[PET-OMat-S (machine-learned potential)] GeSc2SeTe3 (Imm2, no. 44), (100) biaxial strain, ε = -1.5%: cell volume per atom = 27.8 Å³/atom
[rev-vdW-DF2] GeBi2In2Te7 (P-3m1, no. 164): cell volume per atom = 31.9 Å³/atom
[GGA-PBEsol] TaAs (tantalum arsenide) (I41md, no. 109), (001) biaxial strain, ε = +0.8%: cell volume per atom = 17.2 Å³/atom
[LDA] SiSn (Pmma, no. 51): cell volume per atom = 20.9 Å³/atom
[SevenNet-0+D3(BJ) (machine-learned potential)] 1T-hafnium diselenide: cell volume per atom = 24.1 Å³/atom
[r²SCAN] Zr3HfO8 (P-43m, no. 215): cell volume per atom = 11.1 Å³/atom
[PET-OMat-S (machine-learned potential)] Fe3GaN (Pm-3m, no. 221): cell volume per atom = 10.3 Å³/atom
[PET-OMat-S (machine-learned potential)] YHg (Pm-3m, no. 221), (001) biaxial strain, ε = -1%: cell volume per atom = 25.6 Å³/atom; vs expt.: unstrained YHg (Pm-3m): volume = 24.92 Å³/atom (diffraction)
[r²SCAN] ZrTi4N5 (Immm, no. 71), (001) biaxial strain, ε = -1%: cell volume per atom = 10.0 Å³/atom
[PET-OMAD-S (machine-learned potential)] Y2In3GaN6 (Pmm2, no. 25), P = 4 GPa: cell volume per atom = 12.5 Å³/atom
[PET-OMat-S (machine-learned potential)] MgSiN2 (magnesium silicon nitride) (P3m1, no. 156): cell volume per atom = 11.1 Å³/atom
[LDA] RhCo (R-3m, no. 166), P = 4.5 GPa (remark: doubtful): cell volume per atom = 11.6 Å³/atom
[LDA] silicon-III: cell volume per atom = 17.6 Å³/atom; vs expt.: volume = 18.26 Å³/atom (diffraction)
[SevenNet-0 (machine-learned potential)] InLiO (P4222, no. 93), P = 6 GPa (remark: doubtful: it relaxed to a cell whose proportions differ from the given one's by over 8%): cell volume per atom = 15.1 Å³/atom
[GGA-PBE] MoSiC2 (R3m, no. 160): cell volume per atom = 11.7 Å³/atom
[GGA-PBE] YCuCoP2 (I-4m2, no. 119): cell volume per atom = 14.4 Å³/atom